Relaxed structures from a DFT study of Na on Si's site in Si2ON2 (Cmc21)

They can include metastable forms and reference structures, such as a clean host or a free molecule. Learned potentials proposed many of the starting structures, and made any amorphous part.

A periodic cell (N32NaO16Si31, charge -1, atomic moments summing to 1.4 μB), relaxed in r2SCAN with forces of up to 0.12 eV/Å left:
80
Lattice="8.8846 -5.5009 0 -8.8846 -5.5009 0 0 -5.5009 -9.712" pbc="T T T"
Si -2.907 -12.929 -9.675
Si -1.559 -10.185 -9.673
Si -2.836 -7.42 -9.682
Si 7.345 -10.15 -9.552
O -4.463 -12.505 -9.507
O 4.481 -12.524 -9.53
O 0.023 -9.873 -9.45
O -0.112 -15.2 -9.098
N 1.94 -11.733 -8.986
N -6.022 -8.961 -8.988
N 2.559 -8.974 -8.987
N 1.754 -6.46 -8.985
N -1.939 -11.701 -8.928
N 6.923 -11.7 -8.891
N 6.203 -8.957 -8.934
N -2.49 -8.942 -8.92
Si 1.598 -11.864 -7.295
Si -1.545 -11.85 -7.258
Si -5.974 -9.119 -7.298
Si 2.842 -9.068 -7.284
Si 1.511 -6.318 -7.325
Si -2.846 -9.094 -7.239
Si 5.962 -9.071 -7.245
Si -1.584 -6.317 -7.236
O 0.024 -12.183 -7.037
O -4.405 -9.442 -6.95
O 4.4 -9.371 -6.933
O -0.032 -6.629 -6.908
N -6.926 -10.335 -6.567
N 1.933 -10.338 -6.552
N -2.479 -13.071 -6.495
N 2.53 -13.101 -6.546
N -1.899 -10.33 -6.498
N 6.873 -10.321 -6.484
N -2.488 -7.585 -6.486
N 2.458 -7.564 -6.542
Si 1.619 -10.209 -4.851
Si -6.004 -7.461 -4.872
Si 2.89 -7.446 -4.889
Si 1.588 -4.701 -4.895
Si -1.527 -10.176 -4.822
Si -2.855 -7.439 -4.819
Si 6.039 -7.406 -4.821
Si -1.572 -4.669 -4.84
O 0.045 -9.846 -4.578
O -4.431 -7.14 -4.584
O 4.46 -7.083 -4.624
O 0.014 -4.378 -4.633
N 1.928 -11.751 -4.156
N -6.351 -8.987 -4.133
N 2.577 -8.958 -4.14
N -2.439 -8.932 -4.051
N 6.436 -8.91 -4.064
N -1.951 -6.176 -4.066
N 1.959 -6.205 -4.126
N -1.934 -11.665 -4.05
Si 1.615 -6.338 -2.459
Si 2.909 -3.608 -2.458
Si 2.92 -9.158 -2.438
Si -2.823 -9.115 -2.378
Si -7.271 -6.324 -2.432
Si -1.569 -6.328 -2.403
Si 7.382 -6.324 -2.376
Si -2.813 -3.559 -2.394
O -4.402 -9.458 -2.189
O 4.507 -9.369 -2.167
O -8.84 -6.735 -2.224
O 0.023 -6.691 -2.193
N 1.957 -10.338 -1.815
N -6.335 -7.608 -1.732
N 2.497 -7.604 -1.7
N 1.965 -4.841 -1.689
N -1.845 -10.306 -1.597
N -2.453 -7.591 -1.629
N 6.454 -7.567 -1.63
N -1.906 -4.823 -1.641
Na 0.346 -8.81 -1.28
Si 2.874 -1.93 -0.06
Si 2.926 -7.439 -0.036
Si 1.597 -4.701 -0.009

A periodic cell (N64NaO32Si63, charge -1, atomic moments summing to 1.4 μB), relaxed in r2SCAN:
160
Lattice="-8.8846 0 9.712 8.8846 0 9.712 -8.8846 11.0019 0" pbc="T T T"
N -6.355 7.563 0.716
Si -2.934 1.915 2.436
Si -1.58 4.657 2.423
Si -6.035 7.468 2.411
Si -7.389 10.22 2.374
O -4.462 7.127 2.674
O -8.936 9.849 2.737
N 1.942 0.695 3.136
N -2.028 0.664 3.195
N -2.51 3.424 3.18
N -6.958 6.213 3.156
N -6.433 8.962 3.163
Si -1.586 0.822 4.838
Si 1.57 0.839 4.8
Si -6.012 3.597 4.834
Si -1.579 6.331 4.846
Si -7.322 6.354 4.83
Si -6.036 9.103 4.821
Si -2.87 3.576 4.853
Si -11.766 9.074 4.857
O -0.01 1.15 5.06
O -4.441 3.925 5.092
O -8.896 6.658 5.095
O -4.456 9.405 5.084
N -6.362 2.081 5.581
N -2.492 2.071 5.611
N 2.492 2.07 5.591
N -6.946 4.841 5.581
N -1.942 4.82 5.602
N -6.4 7.59 5.589
N -2.508 7.568 5.606
N -10.839 10.317 5.613
N -6.949 10.341 5.59
Si -5.969 1.944 7.272
Si -2.841 1.923 7.284
Si 2.865 1.927 7.262
Si -7.28 4.701 7.257
Si -1.562 4.679 7.273
Si 1.582 4.683 7.255
Si -11.749 7.413 7.285
Si -6.03 7.446 7.261
Si -2.884 7.418 7.279
Si -10.459 10.17 7.279
Si -7.32 10.195 7.257
Si -1.574 10.167 7.317
O -4.41 1.612 7.534
O 4.438 1.595 7.526
O -8.861 4.303 7.542
O 0.011 4.37 7.508
O -4.463 7.094 7.508
O -8.886 9.852 7.515
N -7.025 0.744 7.833
N -1.938 0.672 8.044
N 1.929 0.697 8.029
N -2.443 3.419 8.037
N 2.489 3.436 8.019
N -6.332 3.48 8.002
N -10.819 6.169 8.039
N -6.974 6.215 8.013
N -1.955 6.178 8.036
N 1.947 6.193 8.014
N -11.369 8.92 8.04
N -6.406 8.949 8.018
N -2.533 8.925 8.043
Na -8.324 2.403 8.955
Si -1.584 0.835 9.719
Si 1.56 0.845 9.702
Si -5.906 3.591 9.705
Si -2.831 3.597 9.704
Si 2.841 3.599 9.695
Si 5.951 3.565 9.72
Si -10.474 6.309 9.72
Si -7.326 6.323 9.698
Si -1.57 6.329 9.71
Si 1.561 6.347 9.684
Si -2.926 9.041 9.715
Si -14.873 9.088 9.663
Si -11.744 9.08 9.71
Si -6.064 9.081 9.696
Si 7.258 0.797 9.83
O 4.397 4.003 9.917
O -4.361 4.094 9.865
O -0.004 6.709 9.931
O -13.31 9.429 9.933
O -4.497 9.364 9.942
O -0.012 1.18 9.956
O -8.902 6.63 9.959
O -9.094 1.125 10.393
N -6.228 2.13 10.409
N -6.929 4.819 10.429
N 1.89 4.827 10.444
N -15.964 10.108 10.426
N 6.166 2.035 10.454
N -2.527 2.071 10.47
N 2.497 2.083 10.459
N -10.844 4.79 10.462
N -1.867 4.803 10.465
N -2.539 7.53 10.464
N -11.394 7.562 10.466
N -6.43 7.578 10.454
N -10.82 10.319 10.471
N -6.972 10.332 10.456
N -2.07 10.268 10.498
Si -6.012 1.915 12.036
Si 2.835 1.939 12.143
Si -7.305 4.656 12.105
Si -1.568 4.665 12.149
Si 1.557 4.699 12.128
Si -11.769 7.426 12.143
Si -6.036 7.424 12.122
Si -2.893 7.411 12.143
Si -10.46 10.175 12.148
Si -7.325 10.183 12.135
Si -1.61 10.173 12.137
Si -2.896 1.914 12.152
O -8.888 4.359 12.356
O 0 4.354 12.429
O -4.468 7.083 12.374
O -8.891 9.83 12.386
O -4.446 1.581 12.454
O 4.385 1.61 12.47
N -1.935 0.683 12.901
N 1.897 0.699 12.885
N -6.385 3.429 12.87
N -2.496 3.425 12.901
N 2.49 3.463 12.876
N -10.846 6.175 12.887
N -6.961 6.181 12.866
N -1.963 6.171 12.899
N -11.386 8.934 12.899
N -6.383 8.944 12.875
N -2.524 8.912 12.904
Si -6.015 3.569 14.532
Si -7.317 6.322 14.539
Si -1.574 0.824 14.581
Si 1.567 0.831 14.575
Si -2.872 3.566 14.575
Si -1.583 6.324 14.568
Si -11.764 9.086 14.575
Si -6.024 9.081 14.554
O -0.004 1.169 14.833
O -4.442 3.9 14.813
O -8.889 6.654 14.796
O -4.454 9.405 14.824
N -2.496 2.063 15.343
N -6.936 4.818 15.297
N -1.934 4.808 15.329
N -6.382 7.559 15.292
N -2.506 7.562 15.326
N -10.84 10.323 15.344
N -6.982 10.301 15.295
Si -2.861 1.896 17.022
Si -1.568 4.658 17.002
Si -6.003 7.427 16.964
Si -7.338 10.166 17.002
O -4.436 7.08 17.232
O -8.898 9.771 17.219
N -6.339 8.946 17.7
N -1.918 0.678 17.798
N -2.482 3.415 17.769

A periodic cell (N64NaO32Si63, charge -1, atomic moments summing to 1.4 μB), relaxed in r2SCAN:
160
Lattice="-8.8846 0 9.712 8.8846 0 9.712 -8.8846 11.0019 0" pbc="T T T"
N -6.348 7.552 0.719
Si -2.936 1.931 2.441
Si -1.586 4.67 2.428
Si -6.031 7.458 2.411
Si -7.384 10.196 2.389
O -4.459 7.128 2.684
O -8.934 9.877 2.782
N -2.018 0.688 3.201
N 1.944 0.681 3.154
N -2.518 3.441 3.186
N -6.955 6.202 3.159
N -6.43 8.948 3.176
Si 1.562 0.822 4.826
Si -6.005 3.575 4.835
Si -7.314 6.337 4.835
Si -6.032 9.086 4.834
Si -1.59 0.838 4.851
Si -2.872 3.595 4.86
Si -1.577 6.346 4.852
Si -11.772 9.087 4.863
O -0.009 1.152 5.076
O -4.441 3.941 5.094
O -8.887 6.65 5.102
O -4.457 9.409 5.093
N -6.334 2.062 5.565
N -2.487 2.092 5.618
N 2.497 2.052 5.599
N -6.941 4.823 5.583
N -1.944 4.838 5.61
N -6.39 7.573 5.599
N -2.497 7.588 5.617
N -10.851 10.333 5.619
N -6.955 10.321 5.601
Si -5.999 1.853 7.274
Si -2.847 1.942 7.289
Si 2.873 1.912 7.272
Si -7.29 4.682 7.252
Si -1.564 4.694 7.281
Si 1.576 4.67 7.266
Si -11.755 7.429 7.289
Si -6.02 7.43 7.271
Si -2.873 7.444 7.291
Si -10.466 10.183 7.286
Si -7.321 10.177 7.272
Si -1.546 10.18 7.318
O -4.408 1.647 7.536
O 4.448 1.587 7.531
O -8.883 4.326 7.508
O 0.005 4.362 7.52
O -4.448 7.103 7.524
O -8.893 9.851 7.522
N -6.965 0.675 7.88
N -1.935 0.691 8.046
N 1.938 0.681 8.034
N -6.407 3.418 8.011
N -2.457 3.444 8.047
N 2.491 3.422 8.022
N -10.825 6.188 8.046
N -6.953 6.185 8.021
N -1.945 6.199 8.041
N 1.948 6.176 8.017
N -11.387 8.938 8.044
N -6.4 8.933 8.028
N -2.521 8.953 8.052
Na -8.574 2.196 8.388
Si -14.9 9.089 9.648
Si -1.581 0.839 9.721
Si 1.566 0.827 9.708
Si -5.969 3.584 9.672
Si -2.846 3.599 9.71
Si 2.845 3.586 9.698
Si 5.962 3.575 9.73
Si -10.477 6.33 9.725
Si -7.328 6.31 9.698
Si -1.568 6.345 9.715
Si 1.571 6.336 9.687
Si -11.769 9.096 9.714
Si -6.039 9.07 9.705
Si -2.892 9.084 9.727
Si 7.322 0.854 9.841
O -4.41 4.006 9.892
O 4.401 3.986 9.922
O 0.004 6.682 9.946
O -13.336 9.443 9.936
O -0.005 1.163 9.962
O -8.898 6.64 9.958
O -4.472 9.385 9.959
O -9.015 1.3 10.288
N -6.053 2.061 10.439
N -6.961 4.787 10.436
N 1.903 4.817 10.447
N -6.402 7.55 10.448
N -16.007 10.071 10.441
N 6.185 2.047 10.464
N -2.51 2.084 10.48
N 2.498 2.07 10.459
N -10.849 4.813 10.468
N -1.917 4.829 10.474
N -11.399 7.581 10.473
N -2.51 7.567 10.471
N -10.838 10.331 10.477
N -6.962 10.315 10.459
N -2 10.31 10.502
Si -6 1.905 12.131
Si 2.832 1.928 12.145
Si -7.32 4.648 12.12
Si 1.561 4.689 12.127
Si -11.77 7.438 12.15
Si -6.022 7.41 12.121
Si -2.882 7.429 12.144
Si -10.46 10.18 12.149
Si -7.324 10.169 12.138
Si -2.864 1.93 12.161
Si -1.573 4.684 12.15
Si -1.604 10.19 12.159
O -8.897 4.359 12.381
O -0.005 4.357 12.402
O -4.452 7.075 12.371
O -8.894 9.823 12.377
O -4.425 1.602 12.461
O 4.388 1.607 12.46
N -1.92 0.694 12.907
N 1.899 0.686 12.882
N -6.401 3.418 12.893
N -2.495 3.443 12.909
N 2.489 3.453 12.874
N -10.843 6.189 12.892
N -6.949 6.165 12.866
N -1.951 6.191 12.902
N -11.392 8.947 12.907
N -6.38 8.923 12.863
N -2.528 8.932 12.906
Si -7.314 6.313 14.541
Si -6.032 9.06 14.546
Si -1.559 0.837 14.588
Si 1.583 0.81 14.582
Si -6.024 3.564 14.558
Si -2.876 3.578 14.582
Si -1.578 6.34 14.572
Si -11.761 9.103 14.584
O 0.009 1.18 14.844
O -4.451 3.895 14.816
O -8.884 6.656 14.793
O -4.461 9.396 14.815
N -2.485 2.079 15.349
N -6.953 4.806 15.304
N -1.96 4.832 15.332
N -6.365 7.532 15.285
N -2.494 7.581 15.332
N -10.844 10.343 15.35
N -7 10.261 15.26
Si -2.856 1.903 17.027
Si -1.589 4.684 17.001
Si -6.005 7.414 16.963
Si -7.313 10.191 16.99
O -4.434 7.069 17.228
O -8.884 9.764 17.199
N -6.353 8.919 17.691
N -1.878 0.706 17.797
N -2.479 3.426 17.774

A periodic cell (N32NaO16Si31, charge -2, atomic moments summing to 0.7 μB), relaxed in r2SCAN with forces of up to 0.26 eV/Å left:
80
Lattice="8.8846 -5.5009 0 -8.8846 -5.5009 0 0 -5.5009 -9.712" pbc="T T T"
Si -3.016 -12.889 -9.699
Si -1.575 -10.175 -9.682
Si -2.826 -7.364 -9.704
O 4.528 -12.351 -9.637
Si 7.179 -10.028 -9.591
O -4.559 -12.416 -9.544
O 0.017 -9.91 -9.44
O -0.456 -14.807 -9.003
N 1.968 -11.751 -8.982
N 2.572 -9.028 -8.988
N -5.92 -8.898 -8.952
N 5.931 -8.95 -8.973
N 1.698 -6.478 -8.984
N -2.008 -11.685 -8.942
N 6.972 -11.64 -8.931
N -2.491 -8.901 -8.934
Si 1.59 -11.908 -7.314
Si -1.557 -11.846 -7.289
Si -5.878 -9.111 -7.335
Si 2.824 -9.109 -7.282
Si 5.897 -9.053 -7.259
Si -1.569 -6.266 -7.265
Si 1.537 -6.343 -7.336
Si -2.825 -9.066 -7.243
O 0.005 -12.204 -7.069
O -0.026 -6.559 -6.883
O -4.342 -9.442 -6.824
O 4.365 -9.388 -6.844
N -6.854 -10.356 -6.589
N 1.909 -10.374 -6.564
N -2.514 -13.051 -6.52
N 2.526 -13.123 -6.545
N -1.853 -10.308 -6.529
N 6.846 -10.288 -6.508
N 2.436 -7.605 -6.542
N -2.471 -7.542 -6.513
Si 1.606 -10.234 -4.872
Si -6.001 -7.498 -4.892
Si 2.871 -7.463 -4.893
Si -1.568 -4.651 -4.868
Si 1.603 -4.73 -4.93
Si -1.527 -10.157 -4.845
Si -2.853 -7.409 -4.844
Si 6.028 -7.392 -4.84
O 0.025 -4.38 -4.693
O 0.045 -9.86 -4.579
O -4.436 -7.141 -4.595
O 4.443 -7.099 -4.632
N 1.906 -11.79 -4.192
N 2.568 -8.988 -4.157
N -1.958 -11.639 -4.071
N -6.363 -9.01 -4.136
N -2.43 -8.903 -4.08
N 6.465 -8.883 -4.082
N 1.937 -6.233 -4.127
N -1.966 -6.145 -4.077
Si 2.946 -9.116 -2.461
Si -7.28 -6.403 -2.487
Si 2.879 -3.651 -2.462
Si -2.849 -9.075 -2.412
Si 1.587 -6.397 -2.446
Si -1.576 -6.331 -2.406
Si 7.347 -6.282 -2.391
Si -2.788 -3.544 -2.412
O 0.019 -12.172 -2.239
O -4.42 -9.456 -2.243
O 4.533 -9.361 -2.209
O -0.004 -6.696 -2.21
N 2.061 -10.414 -1.95
N -6.397 -7.664 -1.723
N 2.532 -7.611 -1.698
N -2.546 -7.546 -1.653
N 1.95 -4.882 -1.692
N -1.901 -4.81 -1.652
N -1.923 -10.285 -1.613
N 6.478 -7.559 -1.647
Na 1.271 -9.944 -0.038
Si 3 -7.453 -0.011
Si 1.598 -4.746 -0.009
Si 2.793 -1.952 -0.033

A periodic cell (N32NaO16Si31, atomic moments summing to 2.1 μB), relaxed in r2SCAN with forces of up to 0.24 eV/Å left:
80
Lattice="8.8846 -5.5009 0 -8.8846 -5.5009 0 0 -5.5009 -9.712" pbc="T T T"
Si -2.889 -12.933 -9.675
Si -1.545 -10.193 -9.674
Si -2.822 -7.43 -9.679
Si 7.344 -10.15 -9.578
O 4.484 -12.585 -9.488
O -4.447 -12.499 -9.501
O 0.034 -9.873 -9.449
O -0.11 -15.12 -9.151
N 1.944 -11.732 -8.971
N -6.131 -8.985 -9
N 2.559 -8.972 -8.968
N 1.766 -6.439 -8.986
N -1.921 -11.71 -8.928
N 6.951 -11.7 -8.908
N 6.205 -8.97 -8.941
N -2.466 -8.947 -8.926
Si -1.551 -11.853 -7.254
Si 1.586 -11.862 -7.281
Si -5.986 -9.115 -7.294
Si -2.843 -9.094 -7.253
Si 2.86 -9.078 -7.264
Si 1.524 -6.335 -7.306
Si 5.974 -9.084 -7.248
Si -1.575 -6.33 -7.242
O 0.018 -12.178 -7.017
O -4.415 -9.438 -7.018
O 4.413 -9.395 -6.927
O -0.021 -6.659 -6.929
N -6.926 -10.339 -6.563
N -2.485 -13.08 -6.497
N 2.517 -13.103 -6.533
N -1.915 -10.334 -6.498
N 1.938 -10.341 -6.538
N 6.899 -10.33 -6.494
N -2.495 -7.587 -6.493
N 2.473 -7.572 -6.527
Si 1.6 -10.199 -4.852
Si -5.993 -7.456 -4.865
Si 2.893 -7.431 -4.88
Si 1.587 -4.691 -4.889
Si -1.541 -10.181 -4.827
Si -2.853 -7.436 -4.823
Si 6.039 -7.418 -4.823
Si -1.566 -4.671 -4.843
O 0.033 -9.845 -4.571
O -4.428 -7.121 -4.582
O 4.46 -7.097 -4.601
O 0.018 -4.366 -4.623
N -1.93 -11.676 -4.055
N 1.933 -11.735 -4.129
N -6.353 -8.974 -4.119
N 2.559 -8.952 -4.124
N -2.45 -8.935 -4.059
N 6.425 -8.924 -4.065
N -1.94 -6.18 -4.073
N 1.967 -6.192 -4.117
Si 2.958 -9.093 -2.452
Si 1.618 -6.315 -2.454
Si -2.819 -9.108 -2.385
Si -7.305 -6.401 -2.436
Si -1.566 -6.322 -2.409
Si 7.357 -6.332 -2.381
Si -2.809 -3.57 -2.395
Si 2.925 -3.607 -2.45
O -4.393 -9.45 -2.173
O -8.861 -6.755 -2.197
O 0.031 -6.668 -2.195
O 4.505 -9.402 -2.143
N 1.903 -10.314 -1.926
N -6.323 -7.603 -1.706
N 2.501 -7.59 -1.687
N 1.981 -4.831 -1.677
N -1.841 -10.307 -1.613
N -2.437 -7.592 -1.63
N 6.427 -7.569 -1.636
N -1.901 -4.823 -1.641
Na 0.278 -8.742 -1.359
Si 2.923 -7.431 -0.014
Si 1.601 -4.7 0
Si 2.9 -1.943 -0.028

A periodic cell (N32NaO16Si31, charge -1, net moment 2 μB), relaxed in HSE06 with forces of up to 0.12 eV/Å left:
80
Lattice="8.8846 -5.5009 0 -8.8846 -5.5009 0 0 -5.5009 -9.712" pbc="T T T"
Si -2.909 -12.928 -9.677
Si -1.558 -10.188 -9.676
Si -2.829 -7.423 -9.685
Si 7.338 -10.144 -9.557
O -4.465 -12.501 -9.512
O 4.484 -12.547 -9.532
O 0.024 -9.883 -9.455
O -0.124 -15.194 -9.13
N 1.952 -11.728 -8.977
N -6.049 -8.96 -8.976
N 2.551 -8.969 -8.981
N 1.747 -6.483 -8.973
N -1.944 -11.699 -8.927
N 6.918 -11.695 -8.891
N 6.197 -8.954 -8.935
N -2.48 -8.942 -8.92
Si 1.598 -11.858 -7.287
Si -1.545 -11.847 -7.259
Si -5.968 -9.105 -7.278
Si 2.845 -9.068 -7.278
Si 1.516 -6.326 -7.303
Si -2.838 -9.09 -7.241
Si 5.964 -9.068 -7.246
Si -1.583 -6.314 -7.238
O 0.024 -12.174 -7.043
O -4.401 -9.43 -6.968
O 4.402 -9.364 -6.935
O -0.03 -6.622 -6.907
N -6.916 -10.336 -6.563
N -2.473 -13.071 -6.495
N 2.521 -13.099 -6.535
N -1.902 -10.33 -6.498
N 1.939 -10.337 -6.548
N 6.87 -10.321 -6.485
N -2.48 -7.585 -6.485
N 2.457 -7.569 -6.53
Si -6.008 -7.46 -4.863
Si 2.897 -7.452 -4.878
Si 1.588 -4.705 -4.888
Si -1.525 -10.174 -4.824
Si 1.62 -10.207 -4.846
Si -2.857 -7.438 -4.819
Si 6.042 -7.404 -4.822
Si -1.572 -4.668 -4.841
O 0.045 -9.845 -4.587
O -4.433 -7.149 -4.59
O 4.464 -7.082 -4.629
O 0.015 -4.387 -4.638
N 1.928 -11.75 -4.159
N -1.936 -11.66 -4.051
N -6.355 -8.988 -4.129
N 2.579 -8.96 -4.137
N -2.433 -8.928 -4.051
N 6.446 -8.905 -4.064
N -1.961 -6.17 -4.065
N 1.965 -6.207 -4.12
Si 1.613 -6.34 -2.454
Si 2.905 -3.609 -2.456
Si 2.915 -9.17 -2.432
Si -2.827 -9.115 -2.381
Si -7.269 -6.309 -2.434
Si -1.572 -6.329 -2.404
Si 7.383 -6.322 -2.379
Si -2.813 -3.558 -2.397
O 0.044 -12.228 -2.232
O -4.405 -9.452 -2.194
O 4.511 -9.355 -2.171
O 0.02 -6.689 -2.2
N 1.975 -10.348 -1.811
N -6.341 -7.611 -1.73
N 2.486 -7.606 -1.69
N 1.971 -4.846 -1.682
N -1.857 -10.308 -1.6
N -2.453 -7.592 -1.628
N 6.463 -7.57 -1.63
N -1.912 -4.826 -1.641
Na 0.339 -8.851 -1.326
Si 2.88 -1.938 -0.065
Si 2.927 -7.43 -0.036
Si 1.597 -4.702 -0.006

A periodic cell (N32NaO16Si31, charge -1, net moment 2 μB), relaxed in DD-RSH-CAM with forces of up to 0.11 eV/Å left:
80
Lattice="8.8846 -5.5009 0 -8.8846 -5.5009 0 0 -5.5009 -9.712" pbc="T T T"
Si -2.905 -12.936 -9.678
Si -1.557 -10.201 -9.676
Si 1.603 -10.214 -9.711
Si -2.822 -7.434 -9.685
O -4.464 -12.561 -9.552
O 4.489 -12.621 -9.577
Si 7.308 -10.151 -9.565
O 0.026 -9.948 -9.489
O -0.149 -15.236 -9.179
N 1.987 -11.722 -8.96
N 2.524 -8.969 -8.967
N -1.974 -11.696 -8.918
N 6.876 -11.688 -8.88
N -6.096 -8.94 -8.945
N -2.443 -8.939 -8.913
N 6.214 -8.945 -8.922
N 1.802 -6.474 -8.938
Si -1.55 -11.839 -7.259
Si 1.601 -11.847 -7.282
Si -5.965 -9.092 -7.26
Si 2.842 -9.06 -7.273
Si 1.522 -6.315 -7.283
Si -2.827 -9.08 -7.242
Si 5.966 -9.058 -7.242
Si -1.589 -6.303 -7.239
O 0.023 -12.109 -7.079
O -4.394 -9.365 -7.002
O 4.402 -9.297 -6.961
O -0.032 -6.559 -6.945
N -2.442 -13.077 -6.483
N 2.489 -13.103 -6.518
N -6.881 -10.341 -6.54
N -1.931 -10.337 -6.486
N 1.972 -10.342 -6.531
N 6.844 -10.326 -6.474
N -2.446 -7.59 -6.473
N 2.419 -7.58 -6.509
Si -6.011 -7.469 -4.859
Si 2.893 -7.454 -4.873
Si 1.592 -4.712 -4.878
Si -1.529 -10.187 -4.82
Si 1.624 -10.215 -4.839
Si -2.852 -7.448 -4.818
Si 6.045 -7.415 -4.821
Si -1.572 -4.679 -4.838
O 4.466 -7.143 -4.661
O 0.015 -4.452 -4.663
O 0.044 -9.91 -4.615
O -4.43 -7.216 -4.625
N 1.965 -11.745 -4.147
N -6.392 -8.979 -4.109
N 2.548 -8.947 -4.13
N 6.477 -8.904 -4.056
N -1.985 -6.169 -4.055
N 1.995 -6.198 -4.099
N -1.965 -11.659 -4.041
N -2.407 -8.926 -4.042
Si 2.92 -9.156 -2.439
Si -2.834 -9.103 -2.382
Si -7.262 -6.295 -2.433
Si -1.57 -6.326 -2.402
Si 1.615 -6.338 -2.442
Si 7.376 -6.313 -2.378
Si -2.805 -3.552 -2.397
Si 2.893 -3.598 -2.446
O 0.043 -12.144 -2.262
O -4.413 -9.382 -2.223
O 4.515 -9.282 -2.212
O 0.021 -6.649 -2.223
N 2.019 -10.349 -1.821
N -6.384 -7.618 -1.71
N 2.462 -7.612 -1.677
N 1.994 -4.853 -1.669
N -1.908 -10.317 -1.596
N -2.425 -7.598 -1.62
N 6.505 -7.582 -1.617
N -1.94 -4.835 -1.632
Na 0.353 -8.88 -1.326
Si 2.879 -1.956 -0.058
Si 2.927 -7.434 -0.033
